DFT results

r2SCAN meta-GGA run on NbWC2 (niobium tungsten carbide) (No. 187) finished: D(E) averaged from about 0.2 eV below to about 0.2 eV above EF = 0.428 states/eV per atom
DFT (PBEsol) run on CaMg2Sb2 (P-3m1), at 3 GPa finished: directionally averaged hole effective mass (harmonic mean) = 0.208 mₑ
DFT (PBEsol) run on MgCN2 (R-3m) finished: lowest zone-center optical phonon frequency (negative if imaginary) = 257.2 cm⁻¹, phonon thermal conductivity perpendicular to the c-axis at room temperature = 22.20 W m⁻¹ K⁻¹, direction-averaged lattice contribution to the thermal conductivity at room temperature with every element isotopically pure = 24.55 W m⁻¹ K⁻¹
HSE06@PBE run on BAl2P3 (No. 156) finished: computed Eg = 1.69 eV
DFT (PBEsol) run on ordered Rb0.25K0.75Br (No. 221) finished: transverse sound velocity vt of the polycrystalline aggregate = 1.617 km/s, Debye temperature derived from elastic moduli = 161.6 K
r2SCAN meta-GGA run on fluorite-type platinum dialuminide (No. 225), +1.6% (110) biaxial strain finished: volume per atom = 17.4 Å³ per atom; vs experiment: unstrained PtAl2 (Fm-3m): volume = 17.20 Å³/atom (diffraction)
DFT (PBEsol) run on Ba2HfO4 (barium hafnium oxide) (No. 139) finished: Hill-averaged shear modulus GH = 62.37 GPa, E_VRH = 160.1 GPa, stiffness matrix element C11 = 251.3 GPa, stiffness matrix element C12 = 59.34 GPa, stiffness matrix element C13 = 70.63 GPa
DFT (PBEsol) run on L12 TiPt3 (Pm-3m) (remark: doubtful) finished: D(E) averaged from about 0.2 eV below to about 0.2 eV above EF = 0.363 states/eV per atom
DFT (PBEsol) run on cubic boron nitride, at p = 10 GPa (remark: without LO-TO splitting) finished: top zone-centre optical mode = 1079 cm⁻¹; vs experiment: BN (F-43m) at ambient pressure: highest zone-centre phonon = 1054 cm⁻¹
MACE-MPA-0 (machine-learned potential) run on AlB2-type niobium diboride, under uniaxial strain of -1% in the [0001] direction finished: ΔE vs. the undeformed cell = 0.713 meV/atom, uniaxial stress (+ tensile, − compressive) = -2.381 GPa
DFT (PBEsol) run on intermetallic Ru2Al3 (No. 139) finished: formation enthalpy = -0.68 eV atom⁻¹
DFT (PBEsol) run on AlBN2 (No. 156), -2.4% (10-10) biaxial strain finished: longitudinal sound velocity vl (polycrystalline) = 11.39 km/s, transverse sound velocity vt of the polycrystalline aggregate = 6.206 km/s, Debye temperature derived from elastic moduli = 1031 K
DFT (PBEsol) run on Co2ZrSi2 (cobalt zirconium silicide) (No. 139), at p = 10 GPa finished: lattice constant a = 3.647 Å, c lattice constant = 9.448 Å, ρ = 7.009 g/cm^3, average nearest-neighbour interatomic distance = 2.317 Å, d_min(Co–first shell) = 2.191 Å, largest Co–ligand distance in the first coordination shell = 2.191 Å
GFN1-xTB (tight binding) run on β-elemental tin (No. 141), at p = 1 GPa finished: lowest zone-center optical phonon frequency (negative if imaginary) = -54.08 cm⁻¹
DFT (PBE) run on intermetallic MoRu2Al (No. 225) finished: volume per atom = 14.4 Å³ per atom
r2SCAN meta-GGA run on intermetallic RuIrPtCu (No. 156) finished: incompressibility = 267 GPa